Compound  Space group  System  Method  Result  experiment
rhombohedral K4CdBi2 (11-20) surface  R-3m, rhombohedral  9.1 Å slab  N12-SX  theoretical E_g^dir 0.609 eV  -
BeZnS2  I-42d  -  LDA  theoretical E_g^dir 3.115 eV  -
tetragonal Mg2SnSiAs4 (100) surface  I-4, tetragonal  9.0 Å slab  r²SCAN  theoretical E_g^dir 1.286 eV  -
Pt3SeS5  Cm  sheet, 1 layer  N12-SX  theoretical E_g^dir 2.800 eV  -
Sr6SeTe5  C2/m  -  HSE  theoretical E_g^dir 3.097 eV  -
rhombohedral GeSi5 (10-11) surface  R32, rhombohedral  11.1 Å film with H-terminated surfaces  HISS  theoretical E_g^dir 2.470 eV  -
orthorhombic ordered Mg0.5Zn0.5S (001) surface  Pnma, orthorhombic  13.7 Å slab  PBEsol+D3(BJ)  theoretical E_g^dir 2.138 eV  -
Cs2AgRhF6  Fm-3m  (110) surface, 12.4 Å film  HSE12  theoretical E_g^dir 3.783 eV  -
monoclinic MgCd3SSe3 (010) surface  Cm, monoclinic  6.4 Å slab  HSE  theoretical E_g^dir 2.921 eV  -
tetragonal BeTl2SiTe4 (100) surface  I-42m, tetragonal  4.2 Å slab  HSE  theoretical E_g^dir 1.004 eV  -
tetragonal CsK2AsO4 (100) surface  I-42m, tetragonal  15.9 Å slab  HSE  theoretical E_g^dir 4.435 eV  -
monoclinic In2Ga2S3Se3 (100) surface  C2, monoclinic  9.5 Å slab  GGA-PBEsol  theoretical E_g^dir 0.789 eV  -
Y2SSeH2  P-3m1  -  HISS  theoretical E_g^dir 3.250 eV  -
TiPtSe4  C2/m  -  HSE06+D3  theoretical E_g^dir 1.136 eV  -
HfTiNi2Si2  R3m  (11-20) surface, 7.9 Å film  HSE  theoretical E_g^dir 0.487 eV  -
monoclinic ordered Hg0.4Zn0.6Te (010) surface  Cm, monoclinic  8.8 Å slab  r²SCAN  theoretical E_g^dir 1.556 eV  -
rhombohedral BiAsSe3  R3m, rhombohedral  -  mBEEF  theoretical E_g^dir 0.642 eV  -
monoclinic SrS2  C2/c, monoclinic  -  optB88-vdW  theoretical E_g^dir 1.500 eV  -
monoclinic InGa2PSb2 (010) surface  Cm, monoclinic  8.5 Å slab  HSE  theoretical E_g^dir 1.569 eV  -
orthorhombic AgHS  Aem2, orthorhombic  2D slab, thickness 1 layer  GW (G0W0 from r2SCAN)  theoretical E_g^dir 4.120 eV  -
monoclinic Zn5S2SeTe2 (010) surface  Cm, monoclinic  8.1 Å slab  r2SCAN+rVV10  theoretical E_g^dir 2.560 eV  -
Ag2CdSiS4  I-42m  (100) surface, 13.8 Å film  HSE  theoretical E_g^dir 1.708 eV  bulk Ag2CdSiS4 (Pmn21): band gap 2.56 eV (powder, diffuse reflectance)
monoclinic Bi2O2Se  C2/c, monoclinic  -  HISS  theoretical E_g^dir 2.427 eV  -
tetragonal In3Ga2As2Sb3 (100) surface  I-4m2, tetragonal  8.7 Å slab  HSE  theoretical E_g^dir 0.920 eV  -
monoclinic ordered Sc0.5Ga0.5N (010) surface  Cm, monoclinic  5.1 Å slab  GGA-PBEsol  theoretical E_g^dir 1.467 eV  -
alpha-UO3 (10-10) surface  P-3m1, trigonal  13.0 Å slab  HSE  theoretical E_g^dir 3.201 eV  bulk UO3 (P21): band gap 2.17 eV (experimental value quoted from Idriss)
orthorhombic Rb2PdCl3I  Amm2, orthorhombic  -  HSE  theoretical E_g^dir 2.404 eV  -
monoclinic Tl2TeCl2Br4 (110) surface  C2/m, monoclinic  11.9 Å slab  mTASK  theoretical E_g^dir 3.393 eV  -
monoclinic ordered InAs0.2Sb0.8 (010) surface  Cm, monoclinic  6.8 Å slab  HISS+SOC  theoretical E_g^dir 1.170 eV  -
tetragonal ordered Ga0.8Al0.2Sb  I-4, tetragonal  -  HSE  theoretical E_g^dir 1.121 eV; m_h* (harmonic average over directions) 0.115 m₀  Ga0.8Al0.2Sb (alloy, F-43m): band gap 0.94 eV (300 K, cast ingot, p-type 8.6e17 to 2.8e18 cm-3, optical)
monoclinic Hf3N4 (001) surface  C2/m, monoclinic  10.8 Å slab  HSE  theoretical E_g^dir 2.999 eV  bulk Hf3N4 (cubic Th3P4 type, I-43d): band gap 1.8 eV (nearly direct; spectroscopy combined with theory, soft X-ray spectroscopy)
orthorhombic YWN3 (010) surface  Ama2, orthorhombic  7.2 Å slab  optPBE-vdW  theoretical E_g^dir 2.076 eV  -